Computed values

pretulite (ScPO4)
functional: DFT-r2SCAN
formation energy: -3.16 eV atom⁻¹

GaHf3N4 [Pm-3m]
functional: r2SCAN+rVV10
formation energy: -1.46 eV atom⁻¹

Na2 O7 Si2 Zn2 [Ama2, orthorhombic]
functional: DFT-r2SCAN
formation energy: -2.42 eV atom⁻¹

g-C3N4 [P-6m2, hexagonal], without spin polarization
functional: DFT-r2SCAN
formation energy: 0.35 eV atom⁻¹

In3 Pd4 Sr2 [Cmce, orthorhombic]
functional: DFT-r2SCAN
formation energy: -0.69 eV atom⁻¹

Ag2 Ge1 Hg1 S2 Se2 [Pmn2_1, orthorhombic]
functional: DFT-HSE06
formation energy: -0.32 eV atom⁻¹

Ga1 O3 Si1 [P-31m, trigonal]
functional: DFT-r2SCAN
formation energy: -2.46 eV atom⁻¹

Nb1 Rh1 Te5 [Cmcm, orthorhombic]
functional: r2SCAN+rVV10
formation energy: -0.42 eV atom⁻¹

GdBiSe3 [R3m]
functional: DFT-r2SCAN
formation energy: -1.25 eV atom⁻¹

PdHf14ZrO32 [P1]
functional: DFT-r2SCAN
formation energy: -3.57 eV atom⁻¹

zircon (ZrSiO4)
functional: r2SCAN+rVV10
formation energy: -3.48 eV atom⁻¹
experiment: formation enthalpy = -3.496 eV/atom (298 K, NIST-JANAF thermochemical tables)

Nb2 O17 Zr6 [C2, monoclinic]
functional: DFT-r2SCAN
formation energy: -3.48 eV atom⁻¹

C6 Cs2 Fe1 N6 Ni1 [Fm-3m, cubic]
functional: r2SCAN+rVV10
formation energy: -0.22 eV atom⁻¹

Sc3HfSi8 [Pmm2]
functional: DFT-r2SCAN
formation energy: -0.53 eV atom⁻¹

Ba1 Be2 O4 Zn1 [P-62c, hexagonal]
functional: DFT-PBEsol
formation energy: -2.43 eV atom⁻¹

Cu2InBSe4 [I-4]
functional: r2SCAN+rVV10
formation energy: -0.34 eV atom⁻¹

Ba1 O6 Ru2 [P-31m, trigonal]
functional: DFT-HSE06
formation energy: -1.50 eV atom⁻¹

Ba6 Nb4 O18 Sn1 [R-3m, rhombohedral]
functional: DFT-r2SCAN
formation energy: -3.09 eV atom⁻¹

MoRu6Al5 [Immm]
functional: DFT-r2SCAN
formation energy: -0.66 eV atom⁻¹

Nd2 O4 Sr1 [Pnma, orthorhombic]
functional: DFT-r2SCAN
formation energy: -3.43 eV atom⁻¹

P15 Pd48 Si1 [Cm, monoclinic]
functional: DFT-r2SCAN
formation energy: -0.52 eV atom⁻¹

Cu2 Mg1 S1 Si1 Te3 [Cm, monoclinic]
functional: r2SCAN+rVV10
formation energy: -0.42 eV atom⁻¹

Bi1 Ca1 O5 Ta1 [P2_1/c, monoclinic]
functional: DFT-HSE06
formation energy: -2.47 eV atom⁻¹

Cu2 Hf1 Sn1 [P6_3/mmc, hexagonal]
functional: DFT-r2SCAN
formation energy: -0.22 eV atom⁻¹